First-principles data

According to PET-MAD-S 1.6 (machine-learned potential), sodium fluoride (NaF) (space group No. 221) has a cell volume per atom of 10.9 Å³ per atom. Experimentally, NaF (Fm-3m) has a volume of 12.44 Å³/atom (303 K, diffraction).

According to GGA-PBE, ordered InP$_{0.25}$As$_{0.75}$ (space group No. 25) (+2.4% biaxial strain in the (001) plane) has a lattice parameter a of 4.440 Å, a unit cell dimension b of 8.894 Å, a c lattice constant of 5.961 Å, a crystallographic density D$_x$ of 5.045 g/cc, an average nearest-neighbor distance of 2.654 Å and a shortest center-to-vertex distance in the P coordination polyhedron of 2.614 Å.

At the GGA-PBE level, ordered MnSe$_{0.5}$Te$_{0.5}$ (space group No. 156) (remark: not the ground state; doubtful) shows a density of states N(E) averaged over approximately E$_F$ ± 0.2 eV of 0.245 states/eV per atom and a spin polarization ratio near the Fermi energy of -37.75 %.

According to GGA-PBEsol, calcium thiogallate (CaGa$_2$S$_4$) (space group No. 66) (+1.5% uniaxial strain along [100], other dimensions held) (remark: doubtful) has a hole effective mass m$_h$* harmonically averaged over directions of 0.724 m0.

According to PET-MAD-S 1.6 (machine-learned potential), Rb2YTe2F (space group Cmmm) has an incompressibility of 36 GPa.

According to AM05, rock-salt zirconium nitride (space group No. 225) (+1.5% biaxial strain in the (001) plane) (remark: without LO-TO splitting) has a highest Γ-point phonon frequency of 512 cm-1.

At the optB88-vdW level, Pt$_2$ZrGeN$_4$ (space group No. 8) shows a cell volume per atom of 13.9 Å³ per atom.

According to MACE-MPA-0 (machine-learned potential), ordered Ta$_{2.5}$Nb$_{2.5}$Si$_3$ (space group No. 82) has an incompressibility of 259 GPa.